{"formula": "VRbI3", "sg": "P63/mmc", "xc": "PBEsol", "remark": "not the ground state", "C11 [GPa]": 26.64, "C12 [GPa]": 9.69, "C13 [GPa]": 6.36, "C33 [GPa]": 29.98, "C44 [GPa]": -2.15, "highest spin moment of any atom [Bohr magnetons]": 2.697, "expt.": "ordered moment = 1.4 μB (for V, extrapolated to 0 K)"}
{"formula": "Al2IrRu2Ti", "sg": "Cmmm", "xc": "PBEsol", "cell volume per atom [A^3/atom]": 13.6}
{"formula": "Ca2CdSnN", "sg": "P4/mmm", "xc": "MACE-MPA-0 (machine-learned potential)", "ΔHf [eV/atom]": -0.53}
{"formula": "Y2H2O2SeS", "sg": "Pm", "case": "on the lattice of In2H2O2SeS", "xc": "PBEsol", "calculated minimum direct band gap [eV]": 2.297}
{"formula": "Cu4RhCa", "sg": "F-43m", "xc": "PET-MAD-S 1.6 (machine-learned potential)", "polycrystalline longitudinal sound velocity [km s⁻¹]": 4.844, "vt (polycrystal) [km s⁻¹]": 2.604, "Debye temperature ΘD from the average sound velocity [K]": 359.3}
{"formula": "Pd2Co2SrBa3N2", "sg": "Fmmm", "xc": "PBEsol", "near-Fermi-level density of states (DOS, window half-width ≈ 0.4 eV) [states/eV per atom]": 0.486, "Hill shear modulus [GPa]": 31.65, "isotropic Young's modulus in the Voigt–Reuss–Hill (VRH) scheme [GPa]": 82.69, "highest zone-center phonon frequency of the computed cell [cm-1]": 865.1, "νH": 0.306, "polycrystalline longitudinal sound velocity [km s⁻¹]": 4.127}
{"formula": "BeHg4Se5", "sg": "I-4", "case": "+1% biaxial strain in the (001) plane", "xc": "PBE0", "calculated band gap [eV]": 1.15}
{"formula": "HgMnS2", "sg": "P3m1", "xc": "PBEsol", "total magnetic moment per atom [Bohr magnetons per atom]": 1.25}
{"formula": "NiCu5Pt2", "sg": "I4/mmm", "xc": "r2SCAN+SOC", "cell volume per atom [A^3/atom]": 12.3}
{"formula": "MgBa5S6", "sg": "C2/m", "xc": "WC", "remark": "doubtful: it includes the strain energy of another functional's geometry", "ΔHf [eV/atom]": -1.93}
{"formula": "GaPS2Se2", "sg": "C2", "xc": "r2SCAN+D3(BJ)", "me* [m_e]": 0.71}
{"formula": "MoVP2", "sg": "P-3m1", "xc": "SCAN+rVV10", "cell volume per atom [A^3/atom]": 13.6}
{"formula": "Cu2SiS3", "sg": "Imm2", "xc": "PBEsol+D3", "lowest optical phonon frequency at Γ (imaginary shown as negative) [cm-1]": 69.03}
{"formula": "rhombohedral barium metatitanate", "xc": "LDA", "cell volume per atom [A^3/atom]": 12.4, "expt.": "volume = 12.85 Å³/atom (diffraction)"}
{"formula": "SnHf2", "sg": "I4/mmm", "xc": "PBEsol", "cell volume per atom [A^3/atom]": 21.2}
{"formula": "PtRhMoTa", "sg": "Pmmm", "xc": "LDA", "ΔHf [eV/atom]": -0.49}
{"formula": "Au2MgSc", "sg": "P4/mmm", "xc": "r2SCAN", "ρ_calc [g/cm³]": 10.38, "average distance from each atom to its closest neighbor [Å]": 2.888, "a [Å]": 3.301, "lattice constant c [Å]": 6.802, "average of the 14 shortest interatomic distances from the Sc site [Å]": 3.079}
{"formula": "ScAl2CNO", "sg": "R-3m", "xc": "HSE06", "calculated minimum direct band gap [eV]": 1.973}
{"formula": "Zn2GeSiSb3P", "sg": "P1", "xc": "optB88-vdW", "remark": "doubtful: it includes the strain energy of another functional's geometry", "ΔHf [eV/atom]": -0.03}
{"formula": "Mg2LaCdP3", "sg": "P63/mmc", "xc": "r2SCAN", "ρ_calc [g/cm³]": 3.883, "average distance from each atom to its closest neighbor [Å]": 2.623, "a [Å]": 4.278, "lattice constant c [Å]": 21.20, "average of the 3 shortest interatomic distances from the Cd site [Å]": 2.470}
{"formula": "zinc orthosilicate-III", "case": "+1% biaxial strain in the (010) plane, other dimensions held", "xc": "rigid-ion Morse (force field)", "energy relative to the unstrained structure [meV/atom]": 1.387, "mean in-plane stress σ∥ (positive = tensile) [GPa]": 1.813}
{"formula": "Co2YBGe", "sg": "I4mm", "xc": "HSE06", "calculated band gap [eV]": 0.00}
{"formula": "Sc3Hf2ZrRu6", "sg": "Immm", "xc": "r2SCAN+rVV10", "cell volume per atom [A^3/atom]": 16.4}
{"formula": "NbVP2", "sg": "Pmc21", "case": "on the lattice of VWP2", "xc": "r2SCAN", "room-temperature resistivity [micro-ohm cm]": 55.9}
{"formula": "tantalum digermanide", "sg": "Fddd", "xc": "LDA", "near-Fermi-level density of states (DOS, window half-width ≈ 0.2 eV) [states/eV per atom]": 0.339}
{"formula": "AgHg2BSe4", "sg": "I-4", "case": "-1.6% biaxial strain in the (001) plane", "xc": "r2SCAN", "lattice strain Δd/d0 of the (001) planes [%]": 2.177}
{"formula": "Fe3TiTaSc", "sg": "I4/mmm", "xc": "PBEsol", "polycrystalline longitudinal sound velocity [km s⁻¹]": 5.899, "vt (polycrystal) [km s⁻¹]": 3.198, "Debye temperature ΘD from the average sound velocity [K]": 445.9}
{"formula": "ZrTaVSi6", "sg": "P2", "xc": "r2SCAN", "near-Fermi-level density of states (DOS, window half-width ≈ 0.2 eV) [states/eV per atom]": 0.254}
{"formula": "Al2GaSb3", "sg": "P3m1", "xc": "GW (G0W0@PBE)", "calculated band gap [eV]": 0.97}
{"formula": "YAt3", "sg": "Cmcm", "xc": "rVV10", "highest zone-center phonon frequency of the computed cell [cm-1]": 158.4}
{"formula": "GaIn5P5As", "sg": "P3m1", "case": "+2% biaxial strain in the (11-20) plane", "xc": "PBEsol", "lowest optical phonon frequency at Γ (imaginary shown as negative) [cm-1]": 32.39}
{"formula": "Lu4SrBa2O9", "sg": "R3", "xc": "PBEsol", "C33 [GPa]": 231.4, "C44 [GPa]": 44.46, "highest zone-center phonon frequency of the computed cell [cm-1]": 676.7, "energy of mixing ΔE_mix (reference states: Ba3Lu4O9 and Sr3Lu4O9, both in space group R3) [meV/atom]": -9.792, "νH": 0.300, "polycrystalline longitudinal sound velocity [km s⁻¹]": 4.969}